compound  space group  case  measured  theory  remark  result
zinc-blende InSb  F-43m  (110) surface, 9.2 Å film  electron affinity 4.59 eV (single crystal, (110) face, photoelectric threshold minus gap)  GGA-PBEsol  -  electron affinity 3.88 eV
IrPd2NiGe2 (iridium palladium nickel germanide)  P-4m2, no. 115  (001)-oriented surface, 12.9 Å film  -  SevenNet-0 (machine-learned potential)  -  surface energy 0.95 J/m2
MgHf2O5 (magnesium hafnium oxide)  Cmcm, no. 63  (001)-oriented surface, 5.2 Å film  -  rSCAN  -  calculated smallest direct gap 4.165 eV
TiIrO4 (titanium iridium oxide)  I-4m2, no. 119  (100)-oriented surface, 5.8 Å film  -  GGA-PBE  -  mean distance to the nearest neighbour 1.913 Å; distance between the film's outermost nuclei 4.525 Å; shortest distance between two atoms 1.775 Å
CsLuS2 (cesium lutetium sulfide)  P6_3/mmc, no. 194  (11-20)-oriented surface, 5.9 Å film  -  HSE06@PBE  -  electron affinity 1.56 eV
rutile GeO2  -  (100)-oriented surface, 17.7 Å film  -  LDA  -  ionization energy 8.40 eV
FeB-type HfSi  Pnma  Nb substituting for Hf, 25% Nb  -  RPBE  -  density of states within about 0.4 eV of the Fermi level 0.382 states/eV per atom
sulvanite-type Cu3VSe4  -  neutral Va_V, 32-atom cell, from the pure elements  -  GGA-PBEsol  -  formation energy 4.81 eV
HfN  P63/mmc  (10-10) surface, 5.5 Å film  -  vdW-DF2  doubtful: it includes the strain energy of another functional's geometry  surface energy 1.66 J/m2
Pt  -  (110)-oriented surface, 12.5 Å film  Pt (Fm-3m): mean surface energy 2.28 J/m² (at the melting point)  GGA-PBE  doubtful: it includes the strain energy of another functional's geometry  surface energy 1.86 J/m2
LiNaAg2O2 (lithium sodium silver oxide)  C2/c, no. 15  -  -  GGA-PBE  -  density 5.197 g/cm³; mean distance to the nearest neighbour 2.110 Å; lattice constant a 11.24 Å; lattice constant b 6.015 Å; lattice constant c 5.833 Å; β of the conventional cell 115.9 °
Mg3Sb2 (magnesium antimonide)  P-3m1, no. 164  In_Mg (7-fold site), 1 in 18  -  PET-MAD-S 1.6 (machine-learned potential)  -  substitution energy 0.97 eV
intermetallic Mn2IrPt  C2/m, no. 12  (001)-oriented surface, 4.3 Å film  -  r²SCAN  not the ground state; doubtful: it includes the strain energy of another functional's geometry  surface energy 1.33 J/m2
rhombohedral Bi  R-3m, no. 166  -  volume 35.38 Å³/atom (diffraction)  GGA-PBEsol  -  volume 34.4 Å³/atom
NaAlGe (sodium aluminum germanide)  P4/nmm, no. 129  (100)-oriented surface, 6.3 Å film  -  GGA-PBE  -  work function 3.67 eV
ordered AlP0.4As0.6  R3m, no. 160  Si_Al (site 3 of 5), 1 in 15  -  GGA-PBEsol  doubtful: it relaxed to a cell whose proportions differ from the given one's by over 8%  substitution energy 1.61 eV
Ga2Sc3InN6  Cm  -  -  GGA-PBEsol  -  density 6.019 g/cm³; mean distance to the nearest neighbour 2.164 Å; lattice constant a 16.24 Å; lattice constant b 3.131 Å; lattice constant c 5.424 Å; β of the conventional cell 108.7 °
In2AlGaAs3Sb  Pm  Hg substituting for Al, 1 in 4  -  PET-OMat-S+D3(BJ) (machine-learned potential)  -  substitution energy 1.05 eV
intermetallic MgPd6Au  P4/mmm, no. 123  -  -  GGA-PBEsol  -  lattice constant a 3.916 Å; lattice constant c 7.821 Å
CuInSSe  Cc, no. 9  (010)-oriented surface, 12.1 Å film  bulk CuInSSe (alloy, I-42d): band gap 1.2 eV  revPBE+D3(BJ)  -  calculated band gap 0.68 eV
RuAsN  Pmn2_1, no. 31  (100)-oriented surface, 8.5 Å film  -  LDA+SOC  -  density of states within about 0.2 eV of the Fermi level 0.443 states/eV per atom
intermetallic CoCu  P-6m2, no. 187  -  -  optB86b-vdW  doubtful: it includes the strain energy of another functional's geometry  formation energy 0.16 eV/atom
ordered Ge0.5Si0.5O2  Cmmm, no. 65  neutral F_i, 24-atom cell  -  PBE0  -  calculated gap between filled and empty levels 4.377 eV; net spin moment of the cell 1 μB; largest spin moment on one atom 0.624 μB
intermetallic Sc2Al  -  (11-20) surface slab, about 7 Å thick  -  LDA  -  density of states within about 0.2 eV of the Fermi level 1.384 states/eV per atom